First-principles data

* antifluorite K₂Se: r²SCAN calculated direct band gap 2.672 eV
* InGaSSe, 2D sheet: GGA-PBEsol calculated direct band gap 2.026 eV
* SiGe (R-3m): GGA-PBE calculated direct band gap 0.830 eV
* anti-Ruddlesden–Popper Ca₄As₂O: WC calculated direct band gap 1.344 eV
* BaSrTi₂O₆ (#123), uniaxial [001] strain of +1.5%: GW (G0W0 from PBE) calculated direct band gap 3.329 eV [experiment: BaSrTi2O6 (alloy, Pm-3m): smallest direct gap 3.96 eV (film, optical transmittance)]
* GeSi₁₁ (#25), uniaxial [010] strain of +3%: GW (G0W0 from PBE) calculated direct band gap 0.686 eV
* PbFe₂TiO₆ (#146): DFT-LDA calculated direct band gap 0.561 eV
* Pb₂SSe (#123), (110)-plane biaxial strain: +1.2%: HSE calculated direct band gap 0.565 eV [experiment: unstrained PbS0.5Se0.5 (alloy, Fm-3m): band gap 0.33 eV (300 K)]
* InAlN2 (P3m1): WC calculated direct band gap 0.532 eV [experiment: Al0.5In0.5N (alloy, wurtzite, P63mc): optical gap 2.56 eV (film, sputtered on sapphire, degenerate n-type 10^20-10^21 cm-3, Burstein-Moss shifted)]
* cubic KZnF₃, uniaxial [001] strain of -1.5%: HSE06@PBE calculated direct band gap 7.936 eV
* Pb₃HfTi₂O₉ (#65): PBE0 calculated direct band gap 4.016 eV
* SnBi2Sb2Te7 (P-3m1), at 0.5 GPa: HSE06@PBE (remark: doubtful: the step to a band edge, which was taken from another method's bands, may not hold here) calculated direct band gap 0.263 eV
* ZrGeSi2O8 (C2), -3% biaxial strain in the (100) plane: GGA-PBE calculated direct band gap 4.540 eV
* Pb₂TeS (#166), (0001)-plane biaxial strain: -1.5%: PBE0 calculated direct band gap 1.601 eV
* wurtzite ZnTe: GGA-PBE calculated direct band gap 1.515 eV [experiment: ZnTe (P63mc): band gap 2.3 eV (nanostructure, micro-photoluminescence of single nanowires at room temperature)]
* GaBPSb (#156), (101̄0)-plane biaxial strain: +1.6%: HSE06@PBE calculated direct band gap 1.518 eV
* InGaAlP3 (Cm), -4.5% uniaxial strain along [010], other dimensions held: HSE06@PBE calculated direct band gap 1.985 eV
* BN (F-43m), +2% biaxial strain in the (001) plane, other dimensions held: HSE06@PBE calculated direct band gap 10.13 eV [experiment: BN (hexagonal layered, P63/mmc): smallest direct gap 6.36 eV (film, 300 K, photocurrent excitation spectroscopy)]
* MgS (F-43m): GW (G0W0 from PBE) calculated direct band gap 5.127 eV
* Ge₅Si₁₁ (#6), (001)-plane biaxial strain: +0.5%: r²SCAN calculated direct band gap 0.794 eV
* Sc₂Al₃BN₆ (#156), constrained to the Ga₂Al₃BN₆ lattice: HSE calculated direct band gap 3.302 eV
* Cd₄S₃Se (#215), uniaxial [110] strain of -2%: HSE06@PBE calculated direct band gap 1.635 eV
* SnGe3S2Se2 (Pm), +1.6% biaxial strain in the (001) plane: PBE0@PBE calculated direct band gap 2.127 eV
* LaBrCl₂ (#6): PBE+D3 calculated direct band gap 3.466 eV
* In₂PAs (#8): HSE calculated direct band gap 0.601 eV
* Al₂SeS (#187), at 1 gigapascals: r2SCAN+D3(BJ) calculated direct band gap 2.684 eV
* Y₂Al₅GaN₈ (#123), constrained to the Y₂Sc₅GaN₈ lattice: HSE06+D3(BJ)-ATM calculated direct band gap 1.846 eV
* Al₃InN₄ (#221), at 9 gigapascals: HSE06@PBE calculated direct band gap 5.066 eV
* Ga₂SeS, 2D sheet, biaxial in-plane strain ε = +4.5%: MS2 calculated direct band gap 1.897 eV
* CdI2-type HfS₂: LDA (VWN) calculated direct band gap 1.697 eV
* ZrPdSn (#216), (111)-plane biaxial strain: +0.75%: GW (G0W0 from PBE) calculated direct band gap 1.517 eV
* LaYScAlO₆ (#146), (101̄0)-plane biaxial strain: +0.8%: r²SCAN calculated direct band gap 5.122 eV